Simulation summary

With r2SCAN meta-GGA, we obtain for ScHfZr₂N₄ in P2/m an average volume per atom of 11.8 Å3/atom.
With r2SCAN+rVV10, we obtain for Rb₂Cu₂HfSe₄ in C2/m an average volume per atom of 24.0 Å3/atom.
With r2SCAN meta-GGA, we obtain for Mg5FeRh6 in Immm an average volume per atom of 14.4 Å3/atom.
Calculations on Cu₃Ag₂Au₂ in C2/m with r2SCAN meta-GGA yield an average volume per atom of 15.0 Å3/atom.
With r2SCAN meta-GGA, we obtain for CaY2Zn3 in P4/mmm an average volume per atom of 23.2 Å3/atom.
With r2SCAN+rVV10, we obtain for C6H10N2O4 in Ibam an average volume per atom of 7.7 Å3/atom. Experiment gives it a volume of 8.17 Å³/atom (293 K, diffraction).
Calculations on Fe₂HfIn in Pmma with r2SCAN meta-GGA yield an average volume per atom of 16.7 Å3/atom.
With r2SCAN meta-GGA, we obtain for Ba(OCN)I in Pnma an average volume per atom of 23.9 Å3/atom. In the lab, Ba(OCN)I (Pnma) shows a volume of 23.53 Å³/atom (298 K, diffraction).